{"formula": "trigonal SbBN2", "sg": "P-3m1", "xc": "HSE06@PBE", "theoretical band gap Eg [eV]": 2.4}
{"formula": "PrB6", "sg": "Pm-3m", "expt.": "volume 10.00 Å³/atom (diffraction)", "xc": "r²SCAN+rVV10", "mean atomic volume [Å^3/atom]": 10}
{"formula": "hexagonal Ta2Mo3C5", "sg": "P-6m2", "xc": "SevenNet-l3i5 (machine-learned potential)", "K0 [GPa]": 287}
{"formula": "T2-MgAl2C2", "case": "-2.4% biaxial strain in the (11-20) plane, other dimensions held", "xc": "GLLB-SC", "remark": "doubtful", "hole conductivity effective mass (directional harmonic mean) [m_0]": 0.715}